DFT results

- Ag2 In1 S4 Sc1 (#17): PBEsol V/N 23.5 A^3/atom
- Cl6 In1 Y1 (#15): rev-vdW-DF2 V/N 28.1 A^3/atom
- HfSi3C4 (Amm2), Amm2 order: LDA V/N 11.4 A^3/atom
- CoPtBr6 (C2/m), spins alternating (001) planes: rVV10 V/N 28.1 A^3/atom
- Cd4 La3 (#71): HSE06 V/N 29.3 A^3/atom
- BT2 (#62): PET-MAD-S 1.6 (machine-learned potential) V/N 13.8 A^3/atom; vs measured: BaTi2O5 (C2): volume = 12.70 Å³/atom (293 K, diffraction)
- Dy1 Po1 (#166): r2SCAN V/N 34.1 A^3/atom; vs measured: Dy1 Po1 (Fm-3m): volume = 29.99 Å³/atom (diffraction)
- Mn1 O6 Re1 Sr2 (#225), external pressure of 16 GPa: r2SCAN (remark: doubtful) V/N 11.1 A^3/atom
- rambergite (manganous sulfide): PET-OMat-S (machine-learned potential) (remark: not the ground state) V/N 22.6 A^3/atom; vs measured: MnS (F-43m): volume = 21.95 Å³/atom (diffraction)
- Sc1 Ta1 Zr6 (#187): PET-OMat-S (machine-learned potential) V/N 22.6 A^3/atom
- Sb4 Te3 (#166), under uniaxial strain of -4.5% in the [11-20] direction: HSE06 V/N 32.2 A^3/atom
- ZrPtNi3Pd (Cm), Cm order with 33% unlike pairs: EAM (force field) V/N 13.8 A^3/atom
- L12 PtNi3 (#221), moments aligned ferromagnetically: r2SCAN V/N 11.9 A^3/atom
- Mo1 S6 Sn1 Ta1 (#156), external pressure of 3 GPa: r2SCAN+rVV10 V/N 18.9 A^3/atom
- Mg4 Sr1 Y3 (#123): PET-OMat-S (machine-learned potential) V/N 29.3 A^3/atom
- Mo1 Pt3 Si2 (#123): PBEsol V/N 14.3 A^3/atom